DFT results

HSE03 gives HgMgS2 (space group P3m1) a theoretical VBM–CBM gap of 1.49 eV.
r²SCAN+rVV10 gives tiemannite (mercury(II) selenide) a modulus of rigidity (Hill average) of 12.54 GPa, an E_Hill of 34.89 GPa, an elastic stiffness c11 of 61.89 GPa, an elastic stiffness c12 of 49.24 GPa, an elastic stiffness c44 of 19.77 GPa and a ν_VRH of 0.391. Experiment gives HgSe (F-43m) a shear modulus of 14.8 GPa (isotropic average of measured elastic constants), a C11 of 62.2 GPa (zinc blende, 292 K, ultrasound), a C12 of 51.9 GPa, a C44 of 22 GPa (cubic) and a Poisson's ratio of 0.361 (isotropic average of measured elastic constants).